Calculations on rhombohedral Hg<sub>2</sub>Zn<sub>5</sub>S<sub>5</sub>Se<sub>2</sub> (No. 160) ((0001) plane strained biaxially by -0.8%) with GGA-PBEsol yield a computed lowest direct band-gap energy E<sub>dir</sub> of 0.604 eV.

Calculations on trigonal Pt<sub>3</sub>Nb<sub>2</sub>S<sub>8</sub> (No. 164) with HSE06+D3(BJ) yield a computed lowest direct band-gap energy E<sub>dir</sub> of 2.734 eV.

Calculations on hexagonal NaTaO<sub>2</sub> (No. 194) with HSE yield a computed lowest direct band-gap energy E<sub>dir</sub> of 2.527 eV.

With r2SCAN+D3(BJ)-ATM, we obtain for C2N2S2Se (Pnma) a computed lowest direct band-gap energy E<sub>dir</sub> of 2.602 eV.

With HSE, we obtain for andalusite (Al<sub>2</sub>SiO<sub>5</sub>) (applied [100]–[001] shear of +1.8%) a computed lowest direct band-gap energy E<sub>dir</sub> of 6.828 eV. Measurements on unstrained Al2SiO5 (andalusite, Pnnm) find a band gap of 9.2 eV (300 K, normal-incidence specular reflectance).

With HSE06+D3, we obtain for monoclinic C<sub>28</sub>H<sub>16</sub>N<sub>2</sub> (No. 15) a computed lowest direct band-gap energy E<sub>dir</sub> of 2.249 eV.

With DD-RSH-CAM, we obtain for monoclinic C<sub>2</sub>H<sub>8</sub>CdI<sub>2</sub>N<sub>4</sub>Se<sub>2</sub> (No. 14) (with the lattice vectors of C<sub>2</sub>H<sub>8</sub>CdI<sub>2</sub>N<sub>4</sub>S<sub>2</sub>) a computed lowest direct band-gap energy E<sub>dir</sub> of 5.188 eV.

With rev-vdW-DF2, we obtain for orthorhombic NaSr<sub>2</sub>Ca<sub>2</sub>B<sub>3</sub>N<sub>6</sub> (No. 69) a computed lowest direct band-gap energy E<sub>dir</sub> of 2.736 eV.

Calculations on chalcopyrite ZnGeAs<sub>2</sub> (+3% biaxial strain in (100), no Poisson relaxation) with r²SCAN yield a computed lowest direct band-gap energy E<sub>dir</sub> of 0.168 eV. Experimentally, unstrained ZnGeAs2 (I-42d) has a band gap of 1.15 eV.

Calculations on In3Al5P6As2 (R3m) (on the lattice of In3Ga5P6As2) with HSE yield a computed lowest direct band-gap energy E<sub>dir</sub> of 1.771 eV.

With HSE06+D3(BJ), we obtain for triclinic C<sub>4</sub>H<sub>4</sub>GaI<sub>3</sub>N<sub>2</sub> (No. 2) ((001) plane strained biaxially by +0.8%) a computed lowest direct band-gap energy E<sub>dir</sub> of 3.359 eV.

Calculations on trigonal Ca<sub>2</sub>OF<sub>2</sub> (No. 164) with DSH yield a computed lowest direct band-gap energy E<sub>dir</sub> of 8.789 eV.